Simulation summary

With HSE06, we obtain for SnRh<sub>2</sub>Ba (space group P6<sub>3</sub>/mmc) a calculated band-gap energy of 0.0 eV.

With HSE06, we obtain for Ga5N2As2Sb (space group R3m) a calculated band-gap energy of 0.0 eV.

Calculations on the (010) surface of Bi<sub>2</sub>AgSe<sub>3</sub>Cl (space group P2<sub>1</sub>/m) (thickness t = 6.1 Å) with LDA yield a calculated band-gap energy of 1.2 eV.

Calculations on a (100)-cut slab of PtB (platinum monoboride) (with a thickness of about 8 Å) with HSE06 yield a calculated band-gap energy of 0.0 eV.

Calculations on the (110) surface of PtTa (space group Cmcm) (thickness t = 10.8 Å) with TASK yield a calculated band-gap energy of 0.0 eV. In experiments on bulk PtTa (phase not stated), the band gap is 0 eV (a metal, no gap).

Calculations on rock salt magnesium selenide with HSE06 yield a calculated band-gap energy of 2.7 eV. Experiment gives MgSe (zinc blende, F-43m) a band gap of 4.05 eV (300 K).

Calculations on the (100) surface of WUC<sub>2</sub> (space group Pnma) (thickness t = 11.2 Å) with PBEsol+SOC yield a calculated band-gap energy of 0.0 eV.

Calculations on the (10-10) surface of Pd6Ge2Sb (space group P-62m) (6.2 Å film) with HSE03 yield a calculated band-gap energy of 0.0 eV.

With MS1, we obtain for the (10-10) surface of Sc6PdSi2 (space group P-62m) (18.9 Å film) a calculated band-gap energy of 0.0 eV.

With HSEsol, we obtain for ZnO (zinc oxide) (space group I4/m) a calculated band-gap energy of 2.7 eV. When ZnO (adamantine, P63mc) is measured, the band gap is 3.3 eV (300 K).

With HSEsol, we obtain for BaSr2Mg3O6 (space group C2) a calculated band-gap energy of 4.6 eV.

Calculations on Os<sub>2</sub>FeZrB<sub>2</sub> (space group Cmmm) with r2SCAN yield a calculated band-gap energy of 0.0 eV.

With HSE06, we obtain for BiSbAs<sub>2</sub> (space group Pm) a calculated band-gap energy of 0.0 eV.

With HSE03+SOC, we obtain for the (10-10) surface of hcp Sn (space group P63/mmc) (11.7 Å film) a calculated band-gap energy of 0.0 eV. Experimentally, bulk Sn (α) has a band gap of 0.0 eV (0 K, direct).

Calculations on the (110) surface of YScPt2 (space group Fm-3m) (9.5 Å film) with optB88-vdW yield a calculated band-gap energy of 0.0 eV.

With HSE06, we obtain for the (110) surface of CaIrO3-type magnesium metagermanate (thickness t = 10.8 Å) a calculated band-gap energy of 3.9 eV. In experiments on bulk MgGeO3 (Pbca), the optical gap is 5.68 eV (polycrystal, 295 K, diffuse reflectance).

With HSE12s, we obtain for BSi<sub>2</sub>P (space group I-42d) a calculated band-gap energy of 0.9 eV.

With PBEsol, we obtain for GaCu<sub>6</sub>Ge (space group Pmm2) a calculated band-gap energy of 0.0 eV.

Calculations on the (101) surface of Ga<sub>2</sub>V<sub>6</sub>C (space group I4/mmm) (thickness t = 17.6 Å) with LDA yield a calculated band-gap energy of 0.0 eV.

Calculations on AgLiCs<sub>2</sub>Cl<sub>4</sub> (space group P4mm) with HSE06 yield a calculated band-gap energy of 4.0 eV.

Calculations on a (100) film of KNa2VSe4 (about 11 Å thick (on the ordered crystal's own axes), with S for the outermost Se) with HSE06 yield a calculated band-gap energy of 2.1 eV.

Calculations on the (110) surface of Mo<sub>13</sub>W<sub>2</sub> (space group P-1) (thickness t = 8.4 Å) with HISS yield a calculated band-gap energy of 0.0 eV.

Calculations on the (110) surface of MgCa<sub>2</sub>Ba (space group P4/mmm) (thickness t = 5.5 Å) with HSE06 yield a calculated band-gap energy of 0.0 eV.

With HSE06, we obtain for PdTi<sub>2</sub>SiGe (space group Pmc2<sub>1</sub>) a calculated band-gap energy of 0.0 eV.

With HSE03, we obtain for the (100) surface of SrCu2SiS4 (space group I-42m) (9.2 Å film) a calculated band-gap energy of 2.3 eV. Experimentally, bulk SrCu2SiS4 (trigonal) has a band gap of 3.4 eV.

Calculations on 2H-gallium(II) sulfide with HSE06+D3(BJ) yield a calculated band-gap energy of 2.3 eV. As measured, it has a band gap of 2.53 eV (beta polytype, hexagonal, 300 K, photomodulated reflectance).

With HSEsol, we obtain for the (100) surface of MgSbSe<sub>2</sub>I (space group C2/m) (thickness t = 6.6 Å) a calculated band-gap energy of 1.5 eV.

Calculations on a (100)-cut slab of Bi<sub>2</sub>CaF<sub>8</sub> (thickness ≈ 8 Å, indices referred to the ordered cell) with HISS yield a calculated band-gap energy of 6.3 eV.

With r2SCAN, we obtain for Nb<sub>4</sub>TaCN<sub>4</sub> (space group I4mm) a calculated band-gap energy of 0.0 eV.

Calculations on a (010)-cut slab of Rh<sub>2</sub>Cr (approximately 14 Å in thickness, {10-10}-oriented with respect to the parent hexagonal axes) with HSEsol yield a calculated band-gap energy of 0.0 eV.

With HSE06, we obtain for the (100) surface of Sn<sub>2</sub>Ru<sub>2</sub>Mg (space group P4/mbm) (thickness t = 11.2 Å) a calculated band-gap energy of 0.0 eV.

Calculations on the (10-11) surface of V<sub>6</sub>HfGe<sub>6</sub> (space group P6/mmm) (thickness t = 11.7 Å) with HISS yield a calculated band-gap energy of 0.0 eV.